Calculated properties

rock-salt strontium selenide was studied in revPBE+D3, where its unit cell dimension a equals 6.200 angstrom. In experiments on SrSe (Fm-3m), a = 6.232 Å.

Within vdW-DF3-opt2, diyttrium carbide electride is found to have a unit cell dimension a of 3.579 angstrom and a c of 18.187 angstrom. Measurements on it find a = 3.617, c = 17.96 Å (anti-CdCl2 type).

Within RPBE, tetragonal holmium orthophosphate (space group I4_1/amd, #141) is found to have a maximum Gamma-point phonon wavenumber with the LO-TO correction of 1119 cm⁻¹.

Within revPBE+D3, monoclinic chromium monosulfide (remark: D3 may have made this false) is found to have an average volume per atom of 15.8 A^3/atom. In the lab, CrS (P63/mmc) shows a volume of 14.81 Å³/atom (diffraction).

cubic europium(II) oxide (space group Fm-3m, #225) was studied in MACE-MPA-0 (a learned potential that was trained on PBE), at its own relaxed structure and not DFT's, where its formation enthalpy equals -2.75 eV atom⁻¹. When it is measured, the formation enthalpy is -592 kJ/mol (298 K).

Within DFT (PBEsol), pyromorphite (lead chlorophosphate) is found to have an optical dielectric constant of 4.49.

Within PBE0, monoclinic phosphoric acid (space group P2_1/c, #14) is found to have a unit cell dimension a of 5.928 angstrom, a b-axis length of 4.811 angstrom, a c of 12.483 angstrom and a lattice parameter β of 96.73 degrees.

Within revTPSS, SrMn2As2 (space group P-3m1) is found to have an average volume per atom of 22.1 A^3/atom.

rhombohedral zinc germanate was studied in r2SCAN+rVV10, where its unit cell dimension a equals 14.199 angstrom and its c equals 9.493 angstrom. When Zn2GeO4 (R-3) is measured, a = 14.22, c = 9.48 Å.

chalcopyrite cadmium germanium arsenide was studied in vdW-DF2, where its formation enthalpy equals -0.09 eV atom⁻¹. In the lab, CdGeAs2 (I-42d) shows a formation enthalpy of -64.8 kJ/mol, or -0.168 eV/atom.

Within r2SCAN+D4, A15 GaMo3 (space group Pm-3n, #223) is found to have a formation enthalpy of -0.20 eV atom⁻¹. In the lab, it shows a formation enthalpy of -66.4 kJ/mol, or -0.172 eV/atom (powder, high-temperature direct synthesis calorimetry).

rock-salt calcium telluride (at the r2SCAN+rVV10 geometry) was studied in LC-ωPBE, where its calculated energy gap equals 6.62 eV. In the lab, it shows an optical gap of 4.1 eV.

Within revPBE+D3, L12 FePt3 (space group Pm-3m, #221) is found to have an average volume per atom of 14.2 A^3/atom. Experimentally, it has a volume of 14.42 Å³/atom (diffraction).

Within PBE0, trirutile cobalt antimonate is found to have an average volume per atom of 11.2 A^3/atom. As measured, it has a volume of 11.14 Å³/atom (diffraction).

Within DFT (PBEsol), tetragonal potassium azide (space group I4/mcm, #140) is found to have a low-frequency dielectric constant of 5.8. As measured, it has a static permittivity of 6.9.

Within r2SCANh, cubic CsO6Os2 (space group Fd-3m, #227) is found to have an average volume per atom of 14.5 A^3/atom.

Within DFT (r2SCAN), cubic GaNi2V (space group Fm-3m, #225) is found to have a unit cell dimension a of 5.741 angstrom. Experiment gives it a = 5.806 Å (diffraction).

Within r2SCAN+rVV10, cubic rhodium triarsenide (space group Im-3, #204) is found to have a G (polycrystalline average) of 85.0 GPa, an isotropic Young's modulus of 210 GPa, a Poisson's ratio of a randomly oriented polycrystal of 0.236, an elastic modulus C11 of 256 GPa, an elastic modulus C12 of 71.3 GPa and an elastic modulus C13 of 71.3 GPa.

ErFeO3 orthoferrite was studied in r2SCAN+U (remark: in its own antiferromagnetic order; 4f moments left out), where its total magnetic moment per atom equals 0.00 μB per atom.

Within r2SCAN+rVV10, CaWO4 (space group I41/a) is found to have a cohesion energy of 6.58 eV atom⁻¹.

Within DFT (r2SCAN), monoclinic MoO7SeZn2 (space group P2_1, #4) is found to have a unit cell dimension a of 5.146 angstrom, a b-axis length of 8.321 angstrom, a c of 7.228 angstrom and a lattice parameter β of 98.66 degrees.

InTe (space group Fm-3m) was studied in DFT (PBE), where its unit cell dimension a equals 6.289 angstrom. Measurements on it find a = 6.177 Å (298 K).

A15 trimolybdenum silicide was studied in vdW-DF2, where its elastic modulus C33 equals 393 GPa, its elastic modulus C44 equals 90.2 GPa and its elastic modulus C66 equals 90.2 GPa. In the lab, Mo3Si (Pm-3n) shows a C44 of 130 GPa (single crystal, nanoindentation).

Within DFT (PBE), orthorhombic lithium gallium sulfide (space group Pna2_1, #33) is found to have an average volume per atom of 20.6 A^3/atom. Experimentally, LiGaS2 (Pna21) has a volume of 20.01 Å³/atom (diffraction).